Simulation summary

Q: What does GGA-PBEsol give for Hf2GeSiO8 (I-4) (under uniaxial strain of +1.5% in the [100] direction)?
A: The orientationally averaged effective hole mass (harmonic average) is 1.354 m_e, the strain-induced change in total energy is 2.065 meV/atom and the uniaxial normal stress (compression negative) is 4.659 GPa.

Task: estimate the GGA-PBE result for GaIn2As3 (I-4m2) (remark: without LO-TO splitting).
Answer: highest optical phonon frequency at Γ 235 cm-1

Task: estimate the GGA-PBEsol result for ordered Sc0.75Al0.25N (R-3m) (biaxially strained by +1.5% in the (10-10) plane, cell otherwise fixed).
Answer: strain-induced change in total energy 7.364 meV/atom and mean in-plane stress (negative in compression) 7.681 GPa

Task: estimate the GGA-PBE result for ordered Ga0.6Al0.4P (I-4m2).
Answer: theoretical electronic band gap 1.6 eV

Task: estimate the LDA result for rock-salt HfN.
Answer: density of states N(E) averaged over approximately E_F ± 0.2 eV 0.292 states/eV per atom, Fermi velocity averaged over the Fermi surface 11.30 10⁵ m/s, direction-averaged Drude plasma frequency 9.505 eV and product of resistivity and electron mean free path, averaged over directions 6.393 10⁻¹⁶ Ω m²
Experimentally, HfN (Fm-3m) has a plasma energy of 8.09 eV (film, 295 K, Drude-Lorentz fit to published optical spectra).

Q: What does GGA-PBE give for M'-TaYO4 (sheared by +6.75% between the [010] and [100] axes)?
A: The mean distance to the closest neighbouring atom is 1.988 angstrom, the shortest Ta–neighbor distance in the first coordination shell is 1.880 angstrom and the distance from Ta to its farthest first-shell neighbor is 2.298 angstrom.

Q: What does rev-vdW-DF2 give for CuGaO2 (Cmc21)?
A: The atomic volume is 12 A^3/atom.
As measured, CuGaO2 (R-3m) has a volume of 11.32 Å³/atom (diffraction).

Q: What does GGA-PBE give for NiCoGe2 (Pmc2_1) (-2% equibiaxial strain in (100))?
A: The strain-induced change in total energy is 5.038 meV/atom and the mean in-plane stress (negative in compression) is -3.258 GPa.

Q: What does GGA-PBE give for ordered Si0.5Ge0.25Sn0.25 (R3m) (under uniaxial strain of -1% in the [0001] direction)?
A: The theoretical electronic band gap is 0.0 eV.

Q: What does GGA-PBE give for an ultrathin sheet of PtSe2 (+2% equibiaxial in-plane strain)?
A: The strain-induced change in total energy is 8.930 meV/atom and the average in-plane stress (tensile positive) is 1.729 N/m.

Q: What does GGA-PBEsol give for MgGd2Ge2 (P4/mbm) (-0.5% biaxial strain in the (100) plane)?
A: The net spin moment is 2.8 μ_B/atom.

Task: estimate the GGA-PBEsol result for KInSn2O6 (P4/mmm) (remark: doubtful).
Answer: density of states N(E) averaged over approximately E_F ± 0.2 eV 0.039 states/eV per atom